Simulation summary

NiCoB (Fmmm) by PBE => formation energy -0.25 eV/atom
ScAlSe2Te (R3m) by LDA => electron effective mass 0.42 m_e
cesium fluorosilicate (Fm-3m) by PBEsol (remark: without LO-TO splitting) => highest zone-center phonon 703 cm-1 [measured: highest zone-centre phonon 723 cm⁻¹ (powder, infrared absorption in Nujol mull)]
ThIrAl (P-62m) by MACE-MPA-0 (machine-learned potential) => formation energy -0.97 eV/atom